r²SCAN run on Zn17VW18N36 (P-3m1, no. 164) finished: volume = 9.8 Å³ per atom
r2SCAN+rVV10 run on Ga2AlN3 (Imm2, no. 44) finished: mass per unit volume = 5.25 g/cm^3, energy relative to the most stable decomposition products = 12 meV atom⁻¹, E_coh = 5.05 eV per atom
r2SCAN+U run on KFePO4 (P21/c) finished: mass per unit volume = 3.06 g/cm^3, energy relative to the most stable decomposition products = -30 meV atom⁻¹
r²SCAN run on Cs8In2O7 (P21/c, no. 14) finished: formation energy per atom = -1.47 eV per atom
GGA-PBEsol run on Hf4Zr6Ga3Sb3 (P-62m, no. 189) finished: modulus of rigidity (G) = 63 GPa, Young's modulus = 162 GPa
r²SCAN run on Hf3V2Ge3 (P63/mcm), (10-10) surface (remark: on (10−10), N next to V, H to Hf and V) finished: r2SCAN energy of NH3 fragments coadsorbed on neighboring sites = -2.21 eV
the single-layer tool (HSE06, on r2SCAN+D4's structure) run on SbAsSe3 (P21/c, no. 14) finished: isolated monolayer bandgap (HSE06) = 2.44 eV
r2SCAN+U+rVV10 run on InCrO3 (Pnma) finished: volume = 10.4 Å³ per atom
r²SCAN run on silver aluminum sulfide (P3m1, no. 156) finished: formation energy per atom = -0.84 eV per atom
r2SCAN+rVV10 run on Sr3Bi2Te2S4 (R-3m, no. 166) finished: net magnetic moment μ = 0.00 μ_B/atom
r²SCAN run on Ag8Zn4Sc3NbF28 (P1, no. 1) finished: net magnetic moment μ = 0.00 μ_B/atom
r²SCAN run on Ti8C3N2 (C2/m), (221) surface finished: adsorption energy of intact H2O (r²SCAN) = -0.83 eV
r²SCAN run on Ga3SiCN3 (Pmn21, no. 31) finished: B_0 = 205 GPa
r2SCANh run on FeCo2Sn4 (C2/m, no. 12) finished: volume = 19.3 Å³ per atom
rev-vdW-DF2 run on As3Se2(001) surface (C2/m, no. 12) finished: surface energy σ = 0.11 J m-2
r²SCAN run on Ba3AlO5 (Pnma) finished: volume = 17.2 Å³ per atom
HSE06 run on zirconia (Pbcn, no. 60) finished: calculated direct band gap = 5.96 eV; vs observed: ZrO2 (monoclinic, P21/c): smallest direct gap = 5.3 eV (electron energy loss spectroscopy)
r2SCANh run on Hg8Zn7VO16 (C2/m, no. 12) finished: formation energy per atom = -1.05 eV per atom
r²SCAN run on Sr3MgGe2O8 (C2/c, no. 15) finished: mass per unit volume = 4.91 g/cm^3, energy relative to the most stable decomposition products = 1 meV atom⁻¹, E_coh = 5.39 eV per atom
r²SCAN run on LiCu2PS4 (Pmn21, no. 31) finished: B_0 = 64 GPa
r2SCAN+rVV10 run on Sc11Ni4Cu9 (P4/mmm, no. 123) finished: modulus of rigidity (G) = 44 GPa, Young's modulus = 118 GPa
HSE06 run on AgS2 (Pa-3, no. 205) finished: mass per unit volume = 4.77 g/cm^3, energy relative to the most stable decomposition products = 110 meV atom⁻¹
r2SCAN+rVV10 run on CsDyW2O8 (Pccm) (remark: 4f moments left out) finished: net magnetic moment μ = 0.00 μ_B/atom
r2SCAN+rVV10 run on La4Ru (I41/amd) finished: mass per unit volume = 6.47 g/cm^3, energy relative to the most stable decomposition products = -31 meV atom⁻¹, E_coh = 4.94 eV per atom, electronic DOS g(E_F) = 1.06 per eV per atom
r²SCAN run on alpha-alumina finished: net magnetic moment μ = 0.00 μ_B/atom
r2SCAN+rVV10 run on gamma-tungsten trioxide finished: formation energy per atom = -2.33 eV per atom; vs observed: formation enthalpy = -842.9 kJ/mol
HSE06 run on La6TeO12 (R-3, no. 148) finished: calculated band-gap energy = 4.58 eV
r²SCAN run on Ti2NbO5 (C2/m, no. 12) finished: B_0 = 197 GPa
r²SCAN run on Sc3Fe3InGa8 (Pm-3m, no. 221) finished: mass per unit volume = 6.77 g/cm^3, energy relative to the most stable decomposition products = 38 meV atom⁻¹, E_coh = 3.81 eV per atom, electronic DOS g(E_F) = 0.41 per eV per atom
r²SCAN run on orthorhombic perovskite calcium titanate (remark: no self-trapped carrier was found) finished: E_ST (electron) = 0.00 eV, self-trapping energy of a metal- or metalloid-centered electron polaron = 0.00 eV
r2SCAN+rVV10 run on pyrite-type platinum diantimonide finished: formation energy per atom = -0.53 eV per atom; vs observed: formation enthalpy = -159.6 kJ/mol (powder, high-temperature direct synthesis calorimetry)
r2SCAN+rVV10 run on Ag2CdSnTe3S (P1) finished: formation energy per atom = -0.27 eV per atom